Computed values

MgZn4O5 (I-4), (100) surface, 7.2 Å film by PBEsol => surface energy per unit area 1.8 J/m2
SiGe (Pm), Ga substituting for Si (site 3 of 6), 1 in 12 by PET-MAD-S 1.6 (machine-learned potential) => energy of substitution 0.1 eV
Ni2InSb (Pmn21) by PBE => lattice parameter along the a axis 3.798 Å, unit-cell parameter b 6.034 Å, c lattice constant 5.988 Å, ρ 8.565 g/cm^3, avg. NN distance r_NN 2.564 Å, minimum nearest-neighbour distance 2.496 Å
Ni₇CoNb₃ (Cm, #8) by PBEsol (remark: doubtful: it includes the strain energy of another functional's geometry) => ΔE_mix vs. C2/m Nb₃Co₈ and C2/m Nb₃Ni₈ -6.484 meV atom⁻¹
γ-CuTi, (1 0 0) facet, d_slab = 6.3 Å by LDA => N(E) within ~0.2 eV of E_F 1.011 states/eV per atom
tetragonal LaC₂ (I4/mmm, #139), (1 0 0) facet, d_slab = 9.7 Å by PBE (remark: doubtful: it includes the strain energy of another functional's geometry) => surface energy per unit area 1.1 J/m2
HfSSe (P2/m), Zr substituting for Hf (next to 4 S and 2 Se), under -3% of biaxial strain in the (100) plane ({0001} on the underlying hexagonal axes), 1 in 8 by LDA => theoretical highest occupied to lowest unoccupied eigenvalue gap 0.000 eV
Sr2NbTiO6 (P4/mmm), neutral O vacancy (next to 1 Nb and 1 Ti), 30-atom cell, from the pure elements by SevenNet-0 (machine-learned potential) => E_f 5.6 eV
BiSb₃Se₄Te₂, neutral missing Se atom (site 1 of 4) in a sheet, supercell size: 20 atoms by HSE06@PBE => ionisation energy 4.8 eV
Al₂InAs₂Sb (Imm2, #44), (0 1 0) facet, d_slab = 6.4 Å by r2SCAN+D3(BJ) (remark: doubtful: it includes the strain energy of another functional's geometry) => surface energy per unit area 0.9 J/m2
SnSi (I4̄m2, #119) by PBEsol => theoretical bandgap energy 0.0 eV
ZnSnO3 (C2/m), (001) surface, 17.4 Å film by PBE => ionisation energy 7.6 eV
Co₃PtPd₂O₆ (C2/m, #12), (1 0 0) facet, d_slab = 4.9 Å by PBE => work function 4.6 eV
NaCuSe (P4/nmm), (100) surface, 10.1 Å film by SevenNet-l3i5 (machine-learned potential) => surface energy per unit area 0.3 J/m2
In2GaAlO6 (R3), Sn substituting for Ga, 1 in 4 by PBEsol => energy of substitution 1.7 eV
ReAgO₄ (I4₁/a, #88) by PBEsol => average volume per atom 13 Å^3/atom [experiment: volume 14.18 Å³/atom (297 K, diffraction)]
MoWS₄ (P6̄m2, #187) by r2SCAN+D3(BJ)-ATM => average volume per atom 18 Å^3/atom
InTe (R3m), sheet, 1 layer by PBEsol+D3(BJ) => ionisation energy 5.5 eV
Ag2AlGaTe4 (I-4), neutral Al interstitial, 32-atom cell by PBE => largest host-atom relaxation distance 2.836 Å
GaAu, (001)-cut slab, thickness: approx. 9 Å by rev-vdW-DF2 (remark: doubtful) => N(E) within ~0.2 eV of E_F 0.386 states/eV per atom
AlTlPAs (P3m1, #156), (112̄0) facet, d_slab = 8.2 Å by HSE06 => ionisation energy 5.5 eV
Al₄CuRh (I422, #97), Ni substituting for Rh, site fraction 1/4 by PBE => N(E) within ~0.4 eV of E_F 0.395 states/eV per atom
Al₇Cu (C2/m, #12), Si substituting for Al (site 3 of 4), 3.57% Si doping, in-plane biaxial strain of -3.6%, (001) orientation (pseudocubic {111}) by LDA => N(E) within ~0.4 eV of E_F 0.358 states/eV per atom
TiGeO4 (Pmn21), (100) surface, 5.8 Å film by HSEsol => E_vac − E_CBM 4.6 eV
ZnO (I4/mmm, #139), neutral missing Zn atom, (001) biaxial strain ε = -0.8%, 32-atom cell, Zn-rich limit by PW91 (remark: doubtful: it includes the strain energy of another functional's geometry) => E_f 4.2 eV
Zn₂Cd₄SSe₅ (P3m1, #156), Au substituting for Zn (site 2 of 2), site fraction 1/6 by LDA (remark: doubtful: it includes the strain energy of another functional's geometry) => energy of substitution 2.4 eV
Ti₂HfN₃ (P3̄m1, #164) by PBE => lattice parameter along the a axis 3.093 Å, c lattice constant 7.495 Å, ρ 8.456 g/cm^3, avg. NN distance r_NN 2.166 Å, minimum nearest-neighbour distance 2.138 Å
PtRb₂I₆ (Fm3̄m, #225), (1 1 1) facet, d_slab = 12.9 Å by HSE06@PBE => theoretical bandgap energy 1.4 eV [experiment: bulk PtRb2I6 (Fm-3m): band gap 1.33 eV (powder)]
VTiO₄ (I4̄m2, #119), (1 0 0) facet, d_slab = 5.7 Å by PBE => N(E) within ~0.2 eV of E_F 0.255 states/eV per atom, degree of spin polarisation around E_F 75.44 %, maximum local spin moment 0.668 Bohr magnetons
Ba₄F₄I₃Cl (I4mm, #107) by r2SCAN+D4 (remark: doubtful: it includes the strain energy of another functional's geometry) => formation energy per atom -3.4 eV per atom
SnSi2GeO8 (P-1) by TASK => hole effective mass m_h* harmonically averaged over directions 1.392 m_0
AlB₃N₄ (P3m1, #156), (112̄0) facet, d_slab = 4.1 Å by HSE06 => ionisation energy 6.1 eV